DFT results

We ran MS2 on post-perovskite CaPtO3 and found that its E_f is -1.66 eV atom⁻¹.
We ran HSEsol on Eu2ZnGe2OS6 in P-42_1m and found that its E_f is -1.40 eV atom⁻¹.
We ran r2SCANh on rock-salt CoO and found that its E_f is -1.38 eV atom⁻¹. Measurements on CoO (Fm-3m) find a formation enthalpy of -239.3 kJ/mol (cubic, 298 K).
When rock-salt PrAs is calculated with RPBE, the E_f is -1.46 eV atom⁻¹. When it is measured, the formation enthalpy is -73.4 kcal/mol (NaCl structure).
We ran r2SCAN, corrected for spin-orbit coupling on half-Heusler ZrNiSn in F-43m and found that its E_f is -0.75 eV atom⁻¹.
We ran revPBE on B2 NiGa and found that its E_f is -0.34 eV atom⁻¹. Measurements on NiGa (Pm-3m) find a formation enthalpy of -89.81 kJ/mol (powder, 298 K, direct synthesis calorimetry).
When B2 ScPt in Pm-3m is calculated with HSEsol, the E_f is -1.35 eV atom⁻¹. Experimentally, ScPt (Pm-3m) has a formation enthalpy of -209.6 kJ/mol.
When Nb3Se5Cl7 in P2_1/m is calculated with MS2, the E_f is -1.08 eV atom⁻¹.
We ran HSE06 hybrid DFT on Mg2Pb in Fm-3m and found that its E_f is -0.15 eV atom⁻¹. In experiments on it, the formation enthalpy is -52 kJ/mol (calcium fluoride structure).
When α-ThSi2-type LaSi2 is calculated with r2SCAN+rVV10, the E_f is -0.73 eV atom⁻¹. In the lab, it shows a formation enthalpy of -183 kJ/mol (298 K).
We ran revPBE+D3 on cubic BAs in F-43m and found that its E_f is -0.06 eV atom⁻¹.
We ran HSE06, corrected for spin-orbit coupling on AuTeI in P2_1/c and found that its E_f is -0.16 eV atom⁻¹.
We ran HSE06+D3 on Tl6SI4 in P4/mnc and found that its E_f is -0.60 eV atom⁻¹. In the lab, Tl6SI4 (P4/mnc) shows a formation enthalpy of -595 kJ/mol (at 298 K, by electromotive force measurements).
When scheelite-type KIO4 is calculated with r2SCAN+D4, the E_f is -0.79 eV atom⁻¹. When it is measured, the formation enthalpy is -460.6 kJ/mol (298 K).
We ran HSE06 hybrid DFT on TlBiTe2 in R-3m and found that its E_f is -0.34 eV atom⁻¹.
We ran r2SCAN meta-GGA on MnSn2 in I4/mcm and found that its E_f is 0.02 eV atom⁻¹. Measurements on MnSn2 (I4/mcm) find a formation enthalpy of -0.0947 eV/atom (tetragonal, 298 K).
When RuIn3 in P4_2/mnm is calculated with AM05, the E_f is -0.14 eV atom⁻¹.
When GaV4S8 in F-43m is calculated with BEEF-vdW, the E_f is -0.93 eV atom⁻¹.
When phenakite-type Li2BeF4 is calculated with HSE06+D3, the E_f is -3.25 eV atom⁻¹. Experiment gives it a formation enthalpy of -543.4 kcal/mol, or -3.366 eV/atom (298 K).
We ran revPBE+D3 on CsBi4Te6 in C2/m and found that its E_f is -0.35 eV atom⁻¹.
When rock-salt HfN is calculated with optB88-vdW, the E_f is -1.90 eV atom⁻¹. Experimentally, it has a formation enthalpy of -88.2 kcal/mol (B1, 298 K).
We ran r2SCAN meta-GGA on rhombohedral perovskite CsGeI3 and found that its E_f is -0.94 eV atom⁻¹.
We ran r2SCAN+D4 on antifluorite Na2Te and found that its E_f is -1.11 eV atom⁻¹. Measurements on it find a formation enthalpy of -334.7 kJ/mol (cubic, 298 K).
We ran DFT (PBEsol) on BaCrO4 in Pnma and found that its E_f is -2.48 eV atom⁻¹. Experimentally, it has a formation enthalpy of -1428 kJ/mol (298 K).
We ran HSEsol on BiCuOSe in P4/nmm and found that its E_f is -0.73 eV atom⁻¹.
We ran DFT-LDA on CaTi2O4-type MgCr2O4 and found that its E_f is -2.38 eV atom⁻¹. In the lab, MgCr2O4 (Fd-3m) shows a formation enthalpy of -426.3 kcal/mol (298 K).
We ran rVV10 on gillespite (BaFeSi4O10) and found that its E_f is -2.72 eV atom⁻¹.
We ran r2SCAN meta-GGA on filled skutterudite PrFe4P12 and found that its E_f is -0.54 eV atom⁻¹.
We ran rVV10 on 1T-TiSe2 in P-3m1 and found that its E_f is -1.08 eV atom⁻¹.
When bromargyrite (AgBr) (on the r2SCAN structure) is calculated with RPA, the E_f is -0.46 eV atom⁻¹. Experimentally, AgBr (Fm-3m) has a formation enthalpy of -99.5 kJ/mol (cubic, 293 K).
When rock-salt SrTe in Fm-3m is calculated with r2SCAN meta-GGA, the E_f is -2.04 eV atom⁻¹.
We ran optB88-vdW on spinel CdCr2S4 and found that its E_f is -0.80 eV atom⁻¹.